Calculated properties

| crystal | symmetry | system | experimental value | method | result |
|---|---|---|---|---|---|
| orthorhombic Ni$_{7}$AgIn$_{4}$ | No. 44 | - | - | MACE-MPA-0 (machine-learned potential) | lowest ω$_{opt}$(Γ) (< 0 if imaginary) -56.26 1/cm |
| tetragonal Sr$_{4}$Zr$_{3}$O$_{10}$ | No. 139 | +2% [110] uniaxial strain, lateral dimensions fixed | - | r2SCAN | mean distance to the closest neighbouring atom 2.221 Å; distance from zirconium to the closest atom in its first coordination shell 2.072 Å; longest Zr bond length in the first coordination shell 2.105 Å |
| rhombohedral CsSrCaO$_{6}$Cl | No. 146 | - | - | PBEsol | calculated lowest direct band-gap energy E$_{dir}$ 1.453 eV |
| tetragonal Al$_{2}$Zr$_{2}$TeSe | No. 99 | biaxially strained by +1% in the (110) plane | - | PBEsol | volume 21.5 A^3/atom |
| tetragonal Fe$_{4}$CoPdAu$_{2}$ | No. 139 | - | - | PBEsol | magnetic moment per atom 1.63 μB/atom |
| Ag8Cu | C2/m | - | - | PET-OMat-S (machine-learned potential) | compression modulus 89 GPa |
| orthorhombic TiNiAl$_{4}$ | No. 24 | - | - | PBEsol | volume 14.6 A^3/atom |
| gamma-TiAl | P4/mmm | +2.25% uniaxial strain along [110], other dimensions held | - | LDA | N(E) within ~0.2 eV of E$_{F}$ 0.928 states/eV per atom; average Fermi velocity 3.615 10⁵ m/s; energy relative to the unstrained structure 4.308 meV per atom; stress along the uniaxial loading direction (positive for tension) 3.951 GPa |
| IrCo3Ni2 | Amm2 | - | - | r2SCAN | lattice parameter along the a axis 4.101 Å; lattice constant b 2.568 Å; c 12.99 Å; mass density 11.81 g cm⁻³; mean distance to the closest neighbouring atom 2.471 Å |
| rutile VO$_{2}$ | - | uniaxial strain ε = +2.4% along [110] | unstrained VO2 (P42/mnm): volume = 9.77 Å³/atom (diffraction) | PBEsol | volume 9.8 A^3/atom |
| tetragonal NbSnAs | No. 129 | - | - | r2SCAN | volume 20.0 A^3/atom |
| triclinic C$_{4}$H$_{20}$Cl$_{6}$Ir$_{2}$O$_{6}$ | No. 2 | biaxially strained by +0.8% in the (001) plane | - | HSE06+D3(BJ) | calculated lowest direct band-gap energy E$_{dir}$ 3.790 eV |